Calculations on LaMnOTe2 [C2/m, monoclinic] with DFT (PBEsol) yield a formation energy per atom of -1.55 eV per atom.

Calculations on VTaGe [I4/mmm, tetragonal] (in the unit cell of HfTaGe) with DFT (r2SCAN) yield an average nearest-neighbor distance of 2.743 Å and an average nearest-neighbor distance at the 5-coordinate V site of 2.760 Å.

With DFT (r2SCAN), we obtain for PdSn4 [Ccce, orthorhombic] (biaxially strained by +1% in the (001) plane) a mean in-plane normal stress in the tension-positive convention of 0.339 GPa.

With DFT (r2SCAN), we obtain for IrNi11 [P-62m] a density of 10.60 g/cc, an average nearest-neighbor distance of 2.475 Å, an a of 4.307 Å, a cell parameter along the c axis of 8.173 Å and an average nearest-neighbor distance at the 12-coordinate Ni site of 2.491 Å.

With DFT (PBEsol), we obtain for LuHfN2 [R-3m, rhombohedral] a formation energy per atom of -2.02 eV per atom.

With GFN1-xTB (tight binding), we obtain for In5PAs3Sb [Imm2, orthorhombic] a lowest q = 0 optical phonon frequency ν_opt (minus sign if imaginary) of -25.58 1/cm.

Calculations on UCd2O5 [C2/c, monoclinic] with DFT (PBEsol) yield a lowest q = 0 optical phonon frequency ν_opt (minus sign if imaginary) of 33.91 1/cm, a ⟨ε∞⟩ of 4.990 and a long-wavelength index of refraction (isotropic average) of 2.234.

Calculations on BeZn3TeS3 [R3m] with hybrid DFT (HSE06) yield a strong-absorption onset (α = 10 μm⁻¹) of 4.187 eV, a spectral reflectance at 589 nm of 18.49 %, a real part of the complex refractive index at 589 nm of 2.509, an extinction coefficient k at 589 nm of 0.000, a real part of the complex refractive index at 193 nm of 3.410 and an extinction coefficient k at 193 nm of 1.901.

Calculations on NbMnCoPt [Pmmm, orthorhombic] with PET-OMat-S (machine-learned potential) yield a K0 of 134 GPa.

Calculations on NbSi [Cmmm, orthorhombic] with DFT (PBEsol) yield a vt (polycrystal) of 3.470 km/s and a Debye temperature from elastic constants of 464.1 K.

With r2SCAN+D3(BJ)-ATM, we obtain for MoNb2WSe8 [Pmm2, orthorhombic] a DOS within ~0.4 eV of EF of 0.475 states/eV per atom.

Calculations on Mn3CoSn4 [P4/mmm, tetragonal] with DFT (r2SCAN) yield a DOS within ~0.2 eV of EF of 0.636 states/eV per atom, a spin polarization near EF of -34.98 % and a largest on-site spin moment of 3.939 μ_B.

With OFR2, we obtain for Al2Ni [I4/mcm, tetragonal] a DOS within ~0.4 eV of EF of 0.392 states/eV per atom.

With DFT (r2SCAN), we obtain for LaAs2O4I [P4/mmm] a formation energy per atom of -1.71 eV per atom.

With PET-MAD-S 1.6 (machine-learned potential), we obtain for AuIn2 [Fm-3m, cubic] an atomic volume of 23.7 A^3/atom. As measured, it has a volume of 22.91 Å³/atom (diffraction).

With rVV10, we obtain for C6H9TlF3NO [P2_1/c, monoclinic] a formation energy per atom of -0.59 eV per atom.

With DFT (PBEsol), we obtain for Ir2AlGa [Fm-3m] a K0 of 251 GPa.

With SCAN, we obtain for V3B2 [P4/mbm, tetragonal] (biaxially strained by -0.8% in the (001) plane) a spectral reflectance at 589 nm of 54.27 %, a real part of the complex refractive index at 589 nm of 3.602, an extinction coefficient k at 589 nm of 3.214, a real part of the complex refractive index at 193 nm of 1.990 and an extinction coefficient k at 193 nm of 2.425.

Calculations on Cd2ZnSb2 [P3m1, trigonal] with DFT (PBEsol) yield an atomic volume of 24.9 A^3/atom.

With DFT (r2SCAN), we obtain for HfZrTiNi4As3P [Pm] (+2% biaxial strain in the (001) plane, other dimensions held) an average nearest-neighbor distance of 2.440 Å, a shortest As–neighbor distance in the first coordination shell of 2.383 Å and a d_max from As to its first coordination shell of 2.801 Å.

Calculations on FeCoNi6 [P4/mmm] with DFT (PBEsol) yield a DOS within ~0.2 eV of EF of 1.353 states/eV per atom, a spin polarization near EF of -78.30 %, a largest on-site spin moment of 2.785 μ_B, an E_MAE (easy axis > 0) of -0.023 meV atom⁻¹, a magnetocrystalline anisotropy constant K (K > 0 for an easy axis) of -0.357 MJ/m³ and a μ_orb of the most magnetic element of 0.051 μ_B.

Calculations on Sr2Ga2Bi [Cmmm, orthorhombic] (biaxially strained by +3% in the (001) plane) with hybrid DFT (HSE06) yield a theoretical band gap of 0.00 eV.

With MACE-MPA-0 (machine-learned potential), we obtain for GdSH [P-6m2, hexagonal] (remark: without LO-TO splitting) a highest phonon wavenumber at q = 0 (without LO–TO splitting) of 1134 1/cm.

With DFT (PBEsol), we obtain for CaAuAs [P-6m2, hexagonal] a K0 of 68 GPa.